Simulation summary

Q: What does DFT-HSE06 give for Na2Ca3AuSb3 in Amm2?
A: The atomic volume is 28.3 Å^3/atom.

Q: What does DFT-r2SCAN give for hexagonal TiZr5 in P-62m?
A: The atomic volume is 22.4 Å^3/atom.

Q: What does r²SCAN+rVV10 give for orthorhombic SnInKTe4 in I222?
A: The atomic volume is 38.3 Å^3/atom.

Q: What does rev-vdW-DF2 give for rhombohedral Y2SiI2 in R-3m?
A: The atomic volume is 31.8 Å^3/atom.

Task: estimate the r²SCAN+rVV10 result for orthorhombic BaI2·H2O in Pnma.
Answer: atomic volume 24.5 Å^3/atom

Task: estimate the r²SCAN+rVV10 result for Ga3Ge3Mo2Te7 in P312.
Answer: atomic volume 27.9 Å^3/atom

Q: What does r²SCANh give for wurtzite AlN in P63mc?
A: The atomic volume is 10.3 Å^3/atom.
In the lab, it shows a volume of 10.43 Å³/atom (diffraction).

Task: estimate the r²SCAN+rVV10 result for Sb2Se3 in P63mc.
Answer: atomic volume 35.7 Å^3/atom
Experimentally, Sb2Se3 (Pnma) has a volume of 26.92 Å³/atom (diffraction).